With r²SCAN, we obtain for Ga2Al2BAs5 (space group R3m) a hole effective mass (harmonic mean over directions) of 0.150 mₑ.
Calculations on LiYCl4 (space group C2/m) (under uniaxial strain of +2% in the [010] direction) with HSE06+D3 yield a lowest zone-center optical phonon frequency (negative if imaginary) of 68.86 cm^-1.
Calculations on Mg2Cd3S5 (space group R-3m) (-2% biaxial strain in the (10-10) plane) with PBEsol (remark: without LO-TO splitting) yield a top zone-centre optical mode of 365 cm^-1.
With PET-OMat-S (machine-learned potential), we obtain for K2LiAs (space group R3m) (remark: doubtful: it relaxed to a cell whose proportions differ from the given one's by over 8%) a formation energy from the elements of -0.40 eV/atom.
With HSE06+BSE, we obtain for MgSnP2O8 (space group C2/m) an EB of the lowest-lying direct exciton of 0.683 eV and a refractive index at λ = 589 nm from the Bethe–Salpeter equation of 1.770.
Calculations on VMn2Ga (space group P4/mmm) with r²SCAN (remark: doubtful) yield a density of states within about 0.4 eV of the Fermi energy of 0.358 states/eV per atom, an electron spin polarization in an energy window around EF of 35.41 %, a Γ-point frequency of the computational cell's topmost phonon branch of 291.8 cm^-1 and a maximum local spin moment of 3.347 Bohr magnetons. As measured, VMn2Ga (Fm-3m) has an ordered moment of -1.28 μB (for Mn, 295 K, neutron diffraction at room temperature).
Calculations on TaNbWMo (space group P4mm) with r²SCAN yield a ρ0λ within the basal plane of 7.062 10⁻¹⁶ Ω m² and a (ρλ)_c of 7.517 10⁻¹⁶ Ω m².
Calculations on Ba3In2As3P (space group C2) with PET-OMat-S (machine-learned potential) yield a lowest zone-center optical phonon frequency (negative if imaginary) of 38.23 cm^-1.
Calculations on Hf2Mo (space group I4/mmm) with r²SCAN yield a density of 12.66 g cm⁻³, a ⟨dNN⟩ of 2.839 Å, a lattice parameter a of 3.378 Å, a c of 10.41 Å and a mean distance d_avg of the 14 nearest atoms from the Hf site of 3.174 Å.
Calculations on NiB4 (space group R-3m) with LDA yield a mean atomic volume of 7.1 Å3/atom.
With PBEsol, we obtain for KGaSi (space group P63/mmc) a lowest zone-center optical phonon frequency (negative if imaginary) of 43.05 cm^-1, a lattice thermal conductivity at 300 K, averaged over x, y and z of 7.286 W/mK, a κ_lat ⊥ c at 300 K of 9.958 W/mK, a c-axis κ_lat at 300 K of 1.942 W/mK and a mean phonon thermal conductivity κph at 300 K, excluding phonon-isotope scattering of 7.637 W/mK.
With r²SCAN, we obtain for Cd4SSe3 (space group Pmn21) (P = 4.5 GPa) (remark: without LO-TO splitting) a top zone-centre optical mode of 297 cm^-1.